{"compound": "RaCrS2", "space_group": "P4/nmm", "system": "+3% biaxial strain in the (001) plane", "method": "HSE06", "largest local magnetic moment (spin contribution) [μB]": 3.453}
{"compound": "LiOsCl6", "space_group": "R-3", "method": "BEEF-vdW", "largest local magnetic moment (spin contribution) [μB]": 1.958}
{"compound": "NiMoF6", "space_group": "R-3", "system": "-1.2% uniaxial strain along [0001]", "method": "PBEsol", "largest local magnetic moment (spin contribution) [μB]": 1.514, "E_strain [meV per atom]": 0.335, "stress along the uniaxial loading direction (positive for tension) [GPa]": -0.688}
{"compound": "PbFCl-type ErOCl", "method": "PBEsol+SOC", "largest local magnetic moment (spin contribution) [μB]": 2.710, "largest magnitude of the atomic orbital moment μ_L [μB]": 4.093}
{"compound": "MnS6F2", "space_group": "C2/m", "system": "spins alternating (010) planes", "method": "HSE06", "largest local magnetic moment (spin contribution) [μB]": 4.266}
{"compound": "TiMoTaO6", "space_group": "P-31c", "system": "+3% uniaxial strain along [11-20], other dimensions held", "method": "HSE06", "largest local magnetic moment (spin contribution) [μB]": 2.535}
{"compound": "Rb2VBr2I4", "space_group": "I4/mmm", "method": "PBEsol+SOC", "largest local magnetic moment (spin contribution) [μB]": 1.174, "largest magnitude of the atomic orbital moment μ_L [μB]": 0.030}
{"compound": "Ni2SiO4 spinel", "measured": "Ni2SiO4 (Pnma): ordered moment = 2.03 μB (for Ni, 2 K, neutron powder diffraction)", "method": "PBEsol", "largest local magnetic moment (spin contribution) [μB]": 1.552}
{"compound": "Pd2CrTe4", "space_group": "C2/m", "system": "spins parallel", "method": "OFR2", "largest local magnetic moment (spin contribution) [μB]": 2.842}
{"compound": "CaCo3V4O12", "space_group": "Im-3", "method": "PBEsol", "largest local magnetic moment (spin contribution) [μB]": 1.351}
{"compound": "FeTlO3", "space_group": "R-3", "system": "+2.25% shear strain between [1-100] and [11-20]", "method": "PBEsol", "largest local magnetic moment (spin contribution) [μB]": 1.917, "E_strain [meV per atom]": 1.080, "shear stress component [GPa]": 1.117}
{"compound": "H4NiO2Br2", "space_group": "C2/m", "method": "PBEsol", "largest local magnetic moment (spin contribution) [μB]": 1.446}
{"compound": "Rb2TlTb3S6", "space_group": "C2/m", "system": "at 0.5 GPa", "method": "HISS", "largest local magnetic moment (spin contribution) [μB]": 5.985}
{"compound": "ilmenite NiTiO3", "space_group": "R-3", "system": "at 4 GPa", "measured": "NiTiO3 (trigonal, R-3) at ambient pressure: ordered moment = 2.2 μB (for Ni, 4.2 K)", "method": "r²SCANh", "largest local magnetic moment (spin contribution) [μB]": 1.691}
{"compound": "MnFeV3O10", "space_group": "C2/m", "method": "PBE+U", "largest local magnetic moment (spin contribution) [μB]": 4.560}
{"compound": "MnPt3O6", "space_group": "Cmmm", "method": "HSE06", "remark": "not the ground state", "largest local magnetic moment (spin contribution) [μB]": 4.487}
{"compound": "TlUF6", "space_group": "R-3", "method": "PBEsol+U", "largest local magnetic moment (spin contribution) [μB]": 1.092}
{"compound": "Sr2FeWO6", "space_group": "Fm-3m", "system": "spins alternating (111) planes", "measured": "Sr2FeWO6 (P21/c): ordered moment = 3.86 μB (for Fe, 10 K, neutron powder diffraction)", "method": "HSE06", "remark": "doubtful: the run may have ended in a false, metastable or unconverged electronic or spin state", "largest local magnetic moment (spin contribution) [μB]": 0.000}
{"compound": "CoAl2SO8", "space_group": "Cmmm", "method": "HSE12s", "largest local magnetic moment (spin contribution) [μB]": 1.122}
{"compound": "Mn2Mo3Pt2Ni3", "space_group": "P4/mmm", "method": "PBEsol", "remark": "doubtful: a reported test of magnetic order or of stability may not show what is said of it", "largest local magnetic moment (spin contribution) [μB]": 3.314}
{"compound": "Zn7CuO8", "space_group": "P4/mmm", "system": "-2% biaxial strain in the (110) plane", "method": "HSE06", "largest local magnetic moment (spin contribution) [μB]": 0.781}
{"compound": "Cs2Li2RhO4", "space_group": "Immm", "system": "+2% biaxial strain in the (001) plane", "method": "HSE06", "largest local magnetic moment (spin contribution) [μB]": 0.617}
{"compound": "Ba2IrCuO6", "space_group": "I4/m", "system": "+3% biaxial strain in the (100) plane, other dimensions held", "method": "HSE06", "remark": "doubtful", "largest local magnetic moment (spin contribution) [μB]": 0.752}
{"compound": "perovskite TlMnF3", "measured": "ordered moment = 4.9 μB (cubic perovskite, for Mn, 4.2 K, neutron diffraction)", "method": "PBEsol+SOC", "largest local magnetic moment (spin contribution) [μB]": 4.475, "largest magnitude of the atomic orbital moment μ_L [μB]": 0.001}